Calculated properties

Q: What does r²SCAN give for trigonal Lu4O5S in P-3m1?
A: The formation energy per atom is -3.6 eV/atom.

Task: estimate the r²SCAN+U result for SrLaFeGeO6 in Cm.
Answer: theoretical minimum direct energy gap 2.45 eV

Q: What does r²SCAN+rVV10 give for monoclinic La2NbReN6 in Pc?
A: The magnetic moment is 0.0 Bohr magnetons per atom.

Q: What does HSEsol give for orthorhombic RbLuHfO4 in Pmmn?
A: The magnetic moment is 0.0 Bohr magnetons per atom.

Q: What does r²SCAN give for NaFeF3 in Cmcm?
A: The formation energy per atom is -2.6 eV/atom.

Q: What does HSE give for rhombohedral AlSiTe in R-3m?
A: The theoretical minimum direct energy gap is 1.94 eV.

Task: estimate the PBEsol+DMFT at 600 K with a fixed double counting, paramagnetic result for tetragonal TlNiCoSe2 in I-4m2 (double counting: fixed, kelvin: 600).
Answer: charge gap of the paramagnetic DMFT solution 0.0 eV, mass renormalisation factor within DMFT 2.2, Sommerfeld parameter γ per f.u. in dynamical mean-field theory (DMFT) 30.6 mJ/(mol K²), DMFT long-time local moment along one axis in the paramagnetic state, maximum over sites 1.1 Bohr magnetons and largest DMFT instantaneous local moment m_inst along the spin quantisation axis 1.73 Bohr magnetons

Task: estimate the r²SCAN result for Cs2MnS2 in Ibam.
Answer: average volume per atom 33 Å^3/atom
Measurements on Cs2MnS2 (Ibam) find a volume of 33.54 Å³/atom (diffraction).

Task: estimate the r²SCAN result for trigonal PdF2 in P-31m.
Answer: magnetic moment 0.2 Bohr magnetons per atom

Q: What does r²SCAN give for tetragonal ZnBeSe2 in I-42d?
A: The formation energy per atom is -0.9 eV/atom.

Q: What does r²SCAN give for cubic Li7Zn6Pb3 in P-43m?
A: The density is 6.51 g cm⁻³, the ΔE vs. competing phases is 63 meV atom⁻¹, the atomisation energy per atom is 1.97 eV/atom and the D(E_F) is 0.19 per eV per atom.

Q: What does r²SCAN give for triclinic La4Fe3O12 in P-1?
A: The density is 6.48 g cm⁻³, the ΔE vs. competing phases is -24 meV atom⁻¹ and the atomisation energy per atom is 6.08 eV/atom.

Task: estimate the LDA against the same mixture result for rhombohedral PbHfO3 in R3c (compare: mixture).
Answer: ΔE_LDA vs. competing-phase mixture 21 meV atom⁻¹

Q: What does r²SCAN+rVV10 give for tetragonal Mg8Mn2Ge5 in I4/m?
A: The density is 3.58 g cm⁻³, the ΔE vs. competing phases is 45 meV atom⁻¹ and the atomisation energy per atom is 3.07 eV/atom.

Q: What does r²SCAN give for hexagonal PaNi2Al3 in P6/mmm?
A: The magnetic moment is 0.0 Bohr magnetons per atom.

Task: estimate the GGA-PBE result for orthorhombic CsOH in Cmc2_1.
Answer: magnetic moment 0.0 Bohr magnetons per atom